Simulation summary

According to PW91, SrSc<sub>2</sub>ZrO<sub>6</sub> in R32, #155 (remark: doubtful: it includes the strain energy of another functional's geometry) has a formation energy of -3.3 eV/atom.
According to DFT-PBEsol, WN in P6<sub>3</sub>mc, #186 (at 8 GPa) has a calculated band gap of 0.0 eV.
At the DFT-PBE level, ordered Ge<sub>1.5</sub>Si<sub>1.5</sub>N<sub>4</sub> in P-6, #174 (+1.5% biaxial strain in the (0001) plane, other dimensions held) (remark: doubtful) shows a hole mass (harmonic mean over directions) of 2.945 m_e.
At the LAK level, In<sub>6</sub>AlP<sub>5</sub>As<sub>2</sub> in R3m, #160 (+1.5% biaxial strain in the (0001) plane) shows an electron effective mass of 0.11 m_e.
According to DFT (LDA), TiSnS<sub>4</sub> in Imma, #74 (-0.5% uniaxial strain along [010]) has a volume of 20 Å³/atom.
At the HSE06@PBE level, BiGa<sub>2</sub>N<sub>3</sub> in Cm, #8 shows a calculated smallest direct gap of 1.432 eV.
At the DFT (r2SCAN) level, SiSn in P63mc shows a volume of 27 Å³/atom.
At the DFT-PBEsol level, TaWCrN<sub>3</sub> in P3m1, #156 shows a volume of 10 Å³/atom.
As measured, Si (Fd-3m) has a bulk modulus of 97.83 GPa (single crystal, from single-crystal elastic constants). At the DFT (r2SCAN) level, diamond cubic Si shows a bulk modulus of 98 GPa.
According to revTPSS, SrNbO3 in Pnma (+3.6% shear strain between [010] and [100]) has a density of states within about 0.4 eV of the Fermi level of 0.267 states/eV per atom.
According to SevenNet-0 (machine-learned potential), LaYGa2O6 in P4/mmm (remark: without LO-TO splitting) has a highest zone-center phonon of 715 cm-1.
At the DFT (LDA) level, ordered AlP<sub>0.75</sub>As<sub>0.25</sub> in Pmm2, #25 shows an electron effective mass of 0.30 m_e.
Experiment gives BaZrO3 (Pm-3m) a Poisson's ratio of 0.237 (polycrystal, 96% dense, 298 K) and a Debye temperature of 544 K (from elastic constants, ultrasonic pulse echo). According to BLYP, cubic BaZrO<sub>3</sub> in Pm-3m, #221 has a Poisson's ratio (Hill average) of 0.243, a longitudinal speed of sound in a polycrystal of 6.618 km/s, a transverse speed of sound in a polycrystal of 3.854 km/s and an elastic Debye temperature of 509.3 K.
At the DFT-PBE level, ZnSiO<sub>3</sub> in Ibam, #72 (-2.25% biaxial strain in the (001) plane, other dimensions held) shows a mean distance to the nearest neighbour of 1.700 Å, a shortest distance from O to its first shell of neighbours of 1.632 Å and a longest distance from O to its first shell of neighbours of 1.644 Å.
At the DFT-PBEsol level, PbTe in P6<sub>3</sub>/mmc, #194 shows an energy relative to the rocksalt structure of 138.8 meV/atom.
According to DFT-PBE, HfZrNb2O8 in P2/m (+3% uniaxial strain along [010]) (remark: doubtful: the average over energy may be far from the value at the Fermi level itself, and can even change the other way) has a density of states within about 0.4 eV of the Fermi level of 0.634 states/eV per atom.